Computed values

[DFT-LDA] TaSiC₂ (P6₃mc, hexagonal), neutral missing Ta atom, 32-atom cell, from the pure elements (remark: doubtful: it includes the strain energy of another functional's geometry): E_form = 4.19 eV
[GGA-PBEsol] WMoGe₂Si₂ (P4mm, tetragonal), W-site Re, 1 in 4: unit-cell parameter a = 3.246 Å, lattice parameter c = 8.015 Å, mean distance between the dopant and its 10 nearest neighbours = 2.661 Å, relative change in volume per atom = -0.349 %
[GGA-PBEsol] 2H-Ag(101̄0) surface, 7.4 Å film: work function φ = 4.51 eV [measured: Ag (Fm-3m): work function = 4.7 eV (photoelectric)]
[PET-OMAD-S (machine-learned potential)] Pd₄GeSi (P6̄, hexagonal), neutral antisite Ge on the Si sublattice (site 2 of 2), 36-atom cell, from the pure elements: E_form = 0.73 eV
[GGA-PBE] Al₃N₂As, slab cut parallel to the (100) plane, about 10 Å thick (on the ordered crystal's own axes), with P for the outermost As: mean distance to the closest neighbouring atom = 1.966 Å, height difference Δz between the highest and lowest atoms = 9.507 Å, nearest-neighbour separation between a substitutional atom and the host film = 2.342 Å
[GGA-PBEsol] Cs₂PtI₆ (Fm3̄m, cubic), Pt-site Ga, 1 in 4: ΔE_sub = -0.36 eV
[GGA-PBE] Sr₂CaO₃ (P3̄m1, trigonal), O-site H (next to 3 Ca and 3 Sr), under -2.4% of biaxial strain in the (0001) plane ({111} on the underlying cubic axes), 1 in 12: unit-cell parameter a = 3.508 Å, lattice parameter c = 8.968 Å, mean distance between the dopant and its 6 nearest neighbours = 2.581 Å, relative change in volume per atom = 0.274 %
[AM05] B1 ZrN(110) surface, 8.1 Å film (remark: doubtful: it includes the strain energy of another functional's geometry): surface energy per unit area = 3.00 J/m²
[rSCAN] TaSnS₂Se₂ (P3m1, trigonal): DOS within ~0.4 eV of E_F = 0.292 states/eV per atom
[GGA-PBEsol] Fe₂Si(001) surface (I4/mmm, tetragonal), 13.2 Å film: DOS within ~0.2 eV of E_F = 0.926 states/eV per atom, spin polarization around the Fermi energy = -20.46 %, maximum site-projected spin moment = 2.191 Bohr magnetons
[DFT-LDA] α-CuInSe₂: shear modulus (VRH average) = 24.34 GPa, isotropic Young's modulus in the Voigt–Reuss–Hill (VRH) scheme = 65.28 GPa, elastic stiffness constant C11 = 87.68 GPa, elastic stiffness constant C12 = 58.50 GPa, elastic stiffness constant C13 = 58.75 GPa, elastic stiffness constant C33 = 87.95 GPa [measured: shear modulus = 21.81 GPa (polycrystal, 295 K, from pulse-echo speeds of sound), Young's modulus = 58.94 GPa (polycrystal, 295 K, from pulse-echo speeds of sound)]
[GGA-PBE] wurtzite CdS(101̄0) surface, 7.2 Å film: electron affinity = 4.22 eV [measured: CdS (P63mc): electron affinity = 4.5 eV]